First-principles data

Crystal, Symmetry, System, Theory, Remark, Result, lab value
Kr (krypton), Fm-3m, at p = 8 GPa, HSE06+D3, -, unit-cell parameter a 4.879 Å; density 4.792 g/cm^3; mean nearest-neighbour distance 3.450 Å; min. NN distance for Kr 3.450 Å, "Kr (solid, Fm-3m) at ambient pressure: density 3.07 g/cm³ (solidified gas)"
K2TcFCl5, I4mm, -, DFT (PBEsol), -, density of states N(E) averaged over approximately EF ± 0.2 eV 1.296 states/eV per atom, -
PdAuSi4, P4/mmm, -, DFT (PBEsol), -, density 6.800 g/cm^3; mean nearest-neighbour distance 2.519 Å; unit-cell parameter a 4.099 Å; unit-cell edge length c 6.041 Å; Si-site bond length averaged over the 10 nearest neighbours 2.782 Å, -
AlCrRh4Ga2, P4/mmm, -, MS-PBEl, -, density of states N(E) averaged over approximately EF ± 0.4 eV 0.481 states/eV per atom; maximum local spin moment 2.968 μ_B, -
Au6Al, R-3, at 20 GPa, PBEsol+SOC, -, density of states N(E) averaged over approximately EF ± 0.2 eV 0.295 states/eV per atom, -
Ba2TaGeO6, P4/mmm, -, MACE-MPA-0 (machine-learned potential), without LO-TO splitting, highest phonon wavenumber at q = 0 (without LO–TO splitting) 631 cm-1, -
InAl5P2As4, P3m1, at p = 0.5 GPa, hybrid DFT (HSE06), -, cell volume per atom 22.7 Å3/atom, -
Mo2RhCo, P4/mmm, -, hybrid DFT (HSE06), -, density of states N(E) averaged over approximately EF ± 0.2 eV 0.391 states/eV per atom; mean carrier speed at the Fermi energy 8.607 10⁵ m/s, -
Nb3Cu, Pm-3n, -, PET-OMat-S (machine-learned potential), -, B0 159 GPa, -
Mn13Co2, C2/m, -, DFT (r2SCAN), doubtful, density 6.785 g/cm^3; mean nearest-neighbour distance 2.591 Å; unit-cell parameter a 11.29 Å; b 3.827 Å; unit-cell edge length c 9.637 Å; β angle of the conventional unit cell 102.0 degrees, -
WTiSi2, Pmn2_1, ε_biax = -1.2% in the (010) plane, DFT (r2SCAN), -, density of states N(E) averaged over approximately EF ± 0.2 eV 0.464 states/eV per atom; ΔE vs. the undeformed cell 4.861 meV per atom; average in-plane stress (tensile positive) -4.168 GPa, -
CoAg2CuIn2, P3m1, -, DFT (PBEsol), -, cell volume per atom 16.0 Å3/atom, -
SiCP2, P1, -, DFT (PBEsol), -, formation enthalpy 0.23 eV per atom, -
Zn3FeS4, I-42m, -, HISS, -, maximum local spin moment 3.501 μ_B, -
TiNbPd8, P4/m, at 4 GPa, DFT (r2SCAN), -, density of states N(E) averaged over approximately EF ± 0.2 eV 0.827 states/eV per atom, -
tetradymite-type Sb2SeTe2, -, -, HSE06+D3, -, cell volume per atom 30.3 Å3/atom, "volume 30.32 Å³/atom (302 K, diffraction)"
VPSe, Immm, ε_biax = +0.75% in the (001) plane, DFT (r2SCAN), -, cell volume per atom 15.7 Å3/atom, -
ordered NiNbSi1.5Ge0.5, P4mm, using the Ni2Mo2Si3Ge cell parameters, hybrid DFT (HSE06), -, density of states N(E) averaged over approximately EF ± 0.2 eV 0.466 states/eV per atom, -
SnGe2SeTe2, Immm, -, optB88-vdW, -, calculated minimum direct band gap 0.256 eV, -
MoFeGa, Imm2, moments aligned in the same direction, DFT (PBEsol), -, density of states N(E) averaged over approximately EF ± 0.4 eV 0.732 states/eV per atom; maximum local spin moment 0.000 μ_B, -
ordered Cd0.4Hg0.4Zn0.2Te, I-4m2, -, MACE-MPA-0 (machine-learned potential), -, elastic constant C44 19.83 GPa; Poisson's ratio (Hill) 0.330; vL (polycrystal) 2.983 km s⁻¹; shear sound speed (polycrystalline) 1.503 km s⁻¹; Debye temperature ΘD from the average sound velocity 152.8 K, -
CaSbO3, R-3, -, PBE0, -, E_onset (α = 10 μm⁻¹) 3.854 eV; reflectance (589 nm) 13.78 %; refractive index at 589 nm 2.180; imaginary part of the refractive index at 589 nm 0.000; refractive index at 193 nm 2.410; imaginary part of the refractive index at 193 nm 0.638, -
Y3AlO6, R3, at p = 3 GPa, DFT (PBEsol), -, dilatation ΔV/V -1.978 %, -
ordered HfS0.5Te1.5, C2/m, ε_biax = +2% in the (100) plane, r2SCAN+D3(BJ), -, ΔE vs. the undeformed cell 6.667 meV per atom; average in-plane stress (tensile positive) 1.870 GPa, -